DFT results

Ga2InN3 [R3, rhombohedral], uniaxial strain ∥ [0001]: +1.6% by mBJ -> electron band mass 0.18 mₑ
CsMn2P2 [I4/mmm], -0.8% biaxial strain in the (001) plane by PW91 -> density of states N(E) averaged over approximately EF ± 0.2 eV 0.704 states/eV per atom, spin polarization near EF -65.95 %, largest on-site spin moment 1.781 μ_B, energy relative to the unstrained structure 1.033 meV atom⁻¹, ⟨σ∥⟩ (tension positive) -0.922 GPa [experiment: CsMn2P2 (I4/mmm): ordered moment 2.94 μB (for Mn, at 3.5 K, by neutron diffraction, on a powder)]
ordered W0.25Mo0.75S2 [Pmm2, orthorhombic], (010) in-plane biaxial strain of +1% by GFN1-xTB (tight binding) (remark: doubtful: it relaxed to a cell whose proportions differ from the given one's by over 8%) -> energy relative to the unstrained structure 2.144 meV atom⁻¹, ⟨σ∥⟩ (tension positive) 1.932 GPa
InGaAlAs3 [P3m1, trigonal] by LAK -> hole eff. mass (directional harmonic avg.) 0.199 mₑ
BaCaYTaO6 [F-43m] by DFT (PBEsol) -> electron band mass 0.59 mₑ
ordered Sn0.25Si0.75O2 [Fmm2, orthorhombic], lattice parameters set to GeSi3O8 values by DFT (r2SCAN) -> electron band mass 1.03 mₑ
Ge2N2O [Imm2] by DFT (r2SCAN) -> hole eff. mass (directional harmonic avg.) 1.369 mₑ
K2HI [P4/mmm, tetragonal], 1 GPa by DFT (PBE) -> calculated Eg 2.53 eV
CoNiGeSi [Pmm2, orthorhombic], (010) in-plane biaxial strain of -1.2% by AM05 -> density of states N(E) averaged over approximately EF ± 0.2 eV 0.503 states/eV per atom, mean carrier speed at the Fermi energy 3.215 10⁵ m/s, energy relative to the unstrained structure 2.512 meV atom⁻¹, ⟨σ∥⟩ (tension positive) -3.037 GPa
Ti4Co5Ni [P4/mmm, tetragonal] by DFT (PBEsol) -> net magnetization 0.08 μ_B/atom
BaSrZr2O6 [Pmm2], -1.5% uniaxial strain along [010], other dimensions held by DFT (PBEsol) -> electron band mass 0.77 mₑ
ordered Ga0.5Al0.5As0.5Sb0.5 [Pmm2, orthorhombic], uniaxial strain ∥ [100]: -2.25%, transverse dimensions constant by PBE+D3 -> calculated Eg 0.15 eV